Calculated properties

hexagonal RuWP$_{2}$ (P6$_{3}$/mmc) / PET-OMat-S (machine-learned potential) / mean atomic volume 14.4 Å³ per atom
Ti2MoAl (P4/mmm) / rev-vdW-DF2 / mean atomic volume 15.9 Å³ per atom
In3B2As5 (I-4m2) / r2SCAN+rVV10 / mean atomic volume 21.6 Å³ per atom
orthorhombic Ge (Cmcm) / r2SCAN meta-GGA / mean atomic volume 24.6 Å³ per atom [measured: Ge (Fd-3m): volume 22.64 Å³/atom (298 K, diffraction)]
orthorhombic SrMg$_{2}$Ti$_{2}$O$_{7}$ (Imm2) / DFT (PBEsol) / mean atomic volume 11.0 Å³ per atom
tetragonal Ti$_{3}$Mo$_{2}$Co (P4/mmm) / r2SCAN meta-GGA / mean atomic volume 14.9 Å³ per atom
tetragonal ordered Cs$_{0.5}$K$_{0.5}$LiSe (P4mm) / DFT (PBEsol) / mean atomic volume 26.6 Å³ per atom
trigonal InPCl$_{6}$ (P312) / r2SCAN+D3(BJ) / mean atomic volume 25.3 Å³ per atom
Sn3Si2C3 (Fmm2) / HSE06 hybrid DFT / mean atomic volume 17.5 Å³ per atom
monoclinic ordered In$_{0.25}$Al$_{0.75}$Sb$_{0.5}$As$_{0.5}$ (Cm) / rSCAN / mean atomic volume 27.4 Å³ per atom
BSb (P63mc) / DFT-LDA / mean atomic volume 17.2 Å³ per atom
NaLiHg2I6 (Cm) / r2SCAN+SOC / mean atomic volume 38.4 Å³ per atom